formula & space group & theory & result & observed \\
\hline
NiAuBi$_{2}$ & #164 & the Boltzmann equation for a metal (on r2SCAN's electron-phonon coupling, with PBEsol's spin-orbit correction) & r2SCAN electron mean free path at room temperature, including any spin-orbit correction 7.4 nm; phonon-limited electrical resistivity at room temperature (r2SCAN, including any spin-orbit correction) 20.64 μΩ·cm; r2SCAN square-wire resistivity ρ (w = 8 nm, T = 300 K, any SOC correction included) 30.0 μΩ·cm; electron momentum relaxation time at room temperature (Drude model) 9.6 fs; resistivity along the most resistive direction divided by that along the least resistive (r²SCAN, any spin-orbit correction included) 2.12; lowest principal value of ρ$_{e}$-ph at room temperature from r2SCAN with any correction for spin-orbit interaction 17.00 μΩ·cm & - \\
Ni2TiAl & Fm-3m & phonons alone in r2SCAN, at 300 K & r2SCAN electron mean free path at room temperature, including any spin-orbit correction 2.5 nm; phonon-limited electrical resistivity at room temperature (r2SCAN, including any spin-orbit correction) 41.94 μΩ·cm & - \\
Sc4GeSe3 & I4/mmm & phonons alone in r2SCAN, at 300 K & r2SCAN electron mean free path at room temperature, including any spin-orbit correction 7.1 nm; phonon-limited electrical resistivity at room temperature (r2SCAN, including any spin-orbit correction) 24.15 μΩ·cm & - \\
LaNi$_{3}$Rh$_{2}$ & #65 & phonons alone in r2SCAN, at 300 K & r2SCAN electron mean free path at room temperature, including any spin-orbit correction 4.2 nm; phonon-limited electrical resistivity at room temperature (r2SCAN, including any spin-orbit correction) 25.30 μΩ·cm & - \\
hP12-WB2 & P63/mmc & the Boltzmann equation for a metal (on r2SCAN's electron-phonon coupling, with PBEsol's spin-orbit correction) & r2SCAN electron mean free path at room temperature, including any spin-orbit correction 9.8 nm; phonon-limited electrical resistivity at room temperature 12.45 μΩ·cm; τ$_{Drude}$ (300 K, r2SCAN, SOC-corrected where applicable) 12.9 fs; resistivity along the most resistive direction divided by that along the least resistive (r²SCAN, any spin-orbit correction included) 1.89; lowest principal value of ρ$_{e}$-ph at room temperature from r2SCAN with any correction for spin-orbit interaction 8.54 μΩ·cm & resistivity = 23.49 μΩ cm (polycrystal, 295 K, four-point probe) \\
Sc$_{4}$SbTe$_{3}$ & #139 & the Boltzmann equation for a metal (on r2SCAN's electron-phonon coupling, with PBEsol's spin-orbit correction) & r2SCAN electron mean free path at room temperature, including any spin-orbit correction 4.4 nm; phonon-limited electrical resistivity at room temperature 39.99 μΩ·cm; r2SCAN square-wire resistivity ρ (w = 8 nm, T = 300 K, any SOC correction included) 42.0 μΩ·cm; τ$_{Drude}$ (300 K, r2SCAN, SOC-corrected where applicable) 7.6 fs; resistivity along the most resistive direction divided by that along the least resistive (r²SCAN, any spin-orbit correction included) 2.16; lowest principal value of ρ$_{e}$-ph at room temperature from r2SCAN with any correction for spin-orbit interaction 32.84 μΩ·cm & - \\
Hf$_{3}$AlC$_{2}$ MAX phase & - & the Boltzmann equation for a metal (on r2SCAN's electron-phonon coupling, with PBEsol's spin-orbit correction) & r2SCAN electron mean free path at room temperature, including any spin-orbit correction 11.6 nm; phonon-limited electrical resistivity at room temperature (r2SCAN, including any spin-orbit correction) 21.60 μΩ·cm; r2SCAN square-wire resistivity ρ (w = 8 nm, T = 300 K, any SOC correction included) 29.2 μΩ·cm; electron momentum relaxation time at room temperature (Drude model) 17.89 fs; resistivity along the most resistive direction divided by that along the least resistive (r²SCAN, any spin-orbit correction included) 5.73; lowest principal value of ρ$_{e}$-ph at room temperature from r2SCAN with any correction for spin-orbit interaction 15.65 μΩ·cm & - \\
KAgSn$_{3}$ & #107 & the Boltzmann equation for a metal (on r2SCAN's electron-phonon coupling, with PBEsol's spin-orbit correction) & r2SCAN electron mean free path at room temperature, including any spin-orbit correction 6.2 nm; phonon-limited electrical resistivity at room temperature (r2SCAN, including any spin-orbit correction) 34.75 μΩ·cm; r2SCAN square-wire resistivity ρ (w = 8 nm, T = 300 K, any SOC correction included) 38.5 μΩ·cm; τ$_{Drude}$ (300 K, r2SCAN, SOC-corrected where applicable) 6.7 fs; electrical resistivity anisotropy ratio (max/min) 7.77; phonon contribution to the resistivity at room temperature along the best-conducting axis 24.66 μΩ·cm & - \\
Lu$_{2}$ZnN & #63 & the Boltzmann equation for a metal (on r2SCAN's electron-phonon coupling, with PBEsol's spin-orbit correction) & r2SCAN electron mean free path at room temperature, including any spin-orbit correction 5.6 nm; phonon-limited electrical resistivity at room temperature (r2SCAN, including any spin-orbit correction) 46.16 μΩ·cm; r2SCAN square-wire resistivity ρ (w = 8 nm, T = 300 K, any SOC correction included) 26.7 μΩ·cm; τ$_{Drude}$ (300 K, r2SCAN, SOC-corrected where applicable) 11.3 fs; electrical resistivity anisotropy ratio (max/min) 10.58; phonon contribution to the resistivity at room temperature along the best-conducting axis 20.19 μΩ·cm & - \\
Hf$_{6}$NiSn$_{2}$ & #189 & the Boltzmann equation for a metal (on r2SCAN's electron-phonon coupling, with PBEsol's spin-orbit correction) & r2SCAN electron mean free path at room temperature, including any spin-orbit correction 3.4 nm; phonon-limited electrical resistivity at room temperature (r2SCAN, including any spin-orbit correction) 44.32 μΩ·cm; r2SCAN square-wire resistivity ρ (w = 8 nm, T = 300 K, any SOC correction included) 21.6 μΩ·cm; τ$_{Drude}$ (300 K, r2SCAN, SOC-corrected where applicable) 6.7 fs; electrical resistivity anisotropy ratio (max/min) 7.13; phonon contribution to the resistivity at room temperature along the best-conducting axis 18.92 μΩ·cm & - \\
Y$_{2}$GaAs & #63 & phonons alone in r2SCAN, at 300 K & r2SCAN electron mean free path at room temperature, including any spin-orbit correction 8.6 nm; phonon-limited electrical resistivity at room temperature 38.89 μΩ·cm & - \\
alpha-V$_{3}$S & - & phonons alone in r2SCAN, at 300 K & r2SCAN electron mean free path at room temperature, including any spin-orbit correction 1.3 nm; phonon-limited electrical resistivity at room temperature (r2SCAN, including any spin-orbit correction) 185.84 μΩ·cm & - \\
KAuCd$_{2}$ & #160 & the Boltzmann equation for a metal (on r2SCAN's electron-phonon coupling, with PBEsol's spin-orbit correction) & r2SCAN electron mean free path at room temperature, including any spin-orbit correction 8.8 nm; phonon-limited electrical resistivity at room temperature (r2SCAN, including any spin-orbit correction) 20.62 μΩ·cm; r2SCAN square-wire resistivity ρ (w = 8 nm, T = 300 K, any SOC correction included) 24.3 μΩ·cm; electron momentum relaxation time at room temperature (Drude model) 8.9 fs; resistivity along the most resistive direction divided by that along the least resistive (r²SCAN, any spin-orbit correction included) 7.98; lowest principal value of ρ$_{e}$-ph at room temperature from r2SCAN with any correction for spin-orbit interaction 14.60 μΩ·cm & - \\
ZrAuZn$_{2}$ & #63 & the Boltzmann equation for a metal (on r2SCAN's electron-phonon coupling, with PBEsol's spin-orbit correction) & r2SCAN electron mean free path at room temperature, including any spin-orbit correction 5.8 nm; phonon-limited electrical resistivity at room temperature (r2SCAN, including any spin-orbit correction) 28.10 μΩ·cm; r2SCAN square-wire resistivity ρ (w = 8 nm, T = 300 K, any SOC correction included) 32.2 μΩ·cm; electron momentum relaxation time at room temperature (Drude model) 8.9 fs; resistivity along the most resistive direction divided by that along the least resistive (r²SCAN, any spin-orbit correction included) 1.51; lowest principal value of ρ$_{e}$-ph at room temperature from r2SCAN with any correction for spin-orbit interaction 22.70 μΩ·cm & - \\
RbAu$_{3}$In$_{4}$ & #123 & the Boltzmann equation for a metal (on r2SCAN's electron-phonon coupling, with PBEsol's spin-orbit correction) & r2SCAN electron mean free path at room temperature, including any spin-orbit correction 6.8 nm; phonon-limited electrical resistivity at room temperature (r2SCAN, including any spin-orbit correction) 25.75 μΩ·cm; r2SCAN square-wire resistivity ρ (w = 8 nm, T = 300 K, any SOC correction included) 34.9 μΩ·cm; τ$_{Drude}$ (300 K, r2SCAN, SOC-corrected where applicable) 7.7 fs; electrical resistivity anisotropy ratio (max/min) 2.59; phonon contribution to the resistivity at room temperature along the best-conducting axis 20.48 μΩ·cm & - \\
TiNb$_{5}$ & #65 & phonons alone in r2SCAN, at 300 K & r2SCAN electron mean free path at room temperature, including any spin-orbit correction 1.8 nm; phonon-limited electrical resistivity at room temperature (r2SCAN, including any spin-orbit correction) 41.07 μΩ·cm & - \\